Computed values

| crystal | space group | case | experimental value | method | remark | result |
|---|---|---|---|---|---|---|
| monoclinic HfSSe | No. 11 | - | - | DD-r²SCANH | - | calculated VBM–CBM gap 1.63 eV |
| Hg2MgZn3S6 | Cm | +2.25% shear strain between [001] and [010] | - | r²SCAN | - | frequency of the lowest Γ-point optical mode (negative values denote imaginary frequencies) 18.91 1/cm |
| CdZn2SSe2 | Cm | +1% uniaxial strain along [100] | - | PBEsol | doubtful | εs 10.5 |
| tetragonal ordered Cd0.25Mg0.75O | No. 115 | - | - | PET-OMat-S (machine-learned potential) | - | Voigt–Reuss–Hill shear modulus 38.98 GPa; Young's modulus E in the Hill approximation 104.3 GPa; single-crystal elastic constant C11 176.2 GPa; single-crystal elastic constant C12 48.64 GPa; single-crystal elastic constant C13 96.38 GPa; single-crystal elastic constant C33 132.8 GPa |
| hexagonal HfAg5 | No. 189 | - | - | PBEsol | without LO-TO splitting | ω_max(Γ) 165 1/cm |
| Hf2VSi2Ge | Cmmm | - | - | PBEsol | - | formation energy per atom -0.41 eV atom⁻¹ |
| TiCoPtAl | I-4m2 | - | - | PBEsol+DMFT | - | largest lasting magnetic moment of any d shell in the paramagnetic regime 0.271 μ_B; largest instantaneous d-shell moment m_inst 1.578 μ_B; quasiparticle mass enhancement 1/Z 1.354 |
| orthorhombic Mg2AsN3 | No. 36 | - | - | HSE06+BSE | - | RI at 589 nm (incl. excitons) 2.193 |
| tetragonal CdSnS2 | No. 123 | - | - | TASK | - | calculated VBM–CBM gap 0.00 eV |
| monoclinic InAl4GaN6 | No. 8 | - | - | PBEsol | - | average electron effective mass 0.26 m_0 |
| rhombohedral Na3PS3 | No. 160 | - | - | PBEsol | - | frequency of the lowest Γ-point optical mode (negative values denote imaginary frequencies) 72.35 1/cm |
| rhombohedral AuGeAs | No. 160 | same cell size and shape as AuSiAs | - | evGW0@r²SCAN | - | calculated VBM–CBM gap 0.86 eV |
| hexagonal DyCu3Ga2 | No. 191 | - | - | r²SCAN | - | average volume per atom 15.8 Å3/atom |
| cubic TiNH | No. 216 | - | - | PBEsol | without LO-TO splitting | ω_max(Γ) 1098 1/cm |
| tetragonal YVO4 | No. 141 | under biaxial strain of -4.5% in the (001) plane | unstrained YVO4 (tetragonal, I41/amd): refractive index = 2.1 (single crystal, average index), size of the birefringence = 0.23 (single crystal, at 589 nm) | PBEsol | - | frequency of the lowest Γ-point optical mode (negative values denote imaginary frequencies) -80.11 1/cm; orientationally averaged electronic relative permittivity εr,∞ 4.470; direction-averaged n(0) 2.114; refractive index difference ne − no 0.197 |
| tetragonal AgCuBi2Se4 | No. 82 | pressure: 4 GPa | - | SCAN+rVV10 | - | average volume per atom 27.2 Å3/atom |
| rhombohedral ZnAlBiS | No. 160 | - | - | r²SCAN+D3(BJ) | - | calculated VBM–CBM gap 0.00 eV |
| tetragonal CsAcF4 | No. 123 | [001] axis strained uniaxially by +2% | - | PBEsol+SOC | - | average volume per atom 20.8 Å3/atom |
| tetragonal Mn2GeSe4 | No. 121 | - | - | TASK | doubtful | directionally averaged hole effective mass (harmonic mean) 2.205 m_0 |
| Ta2Nb3N5 | P-6m2 | - | - | LDA (VWN) | - | DOS near EF (about ±0.2 eV) 0.097 states/eV per atom |
| Ba2Sr2Ag | P4/mmm | on the lattice of Ba2Sr2Cu | - | HSE06 | - | calculated VBM–CBM gap 0.00 eV |
| LiSnBr3 | P21/m | +1.12% shear strain between [100] and [010] | - | r²SCAN | - | mean nearest-neighbor separation 2.670 angstrom; smallest first-neighbour distance of bromine 2.531 angstrom; distance from Br to its farthest first-shell neighbor 3.099 angstrom |
| 3R-MoSe2 | - | [11-20] axis strained uniaxially by -1% | MoSe2 (2H, P63/mmc): highest zone-centre phonon = 353 cm⁻¹ (few layers, film, 2 layers, 300 K, confocal Raman) | rVV10 | without LO-TO splitting | ω_max(Γ) 329 1/cm |
| orthorhombic Y2Fe2Ga | No. 71 | - | - | PBEsol | - | average volume per atom 17.9 Å3/atom |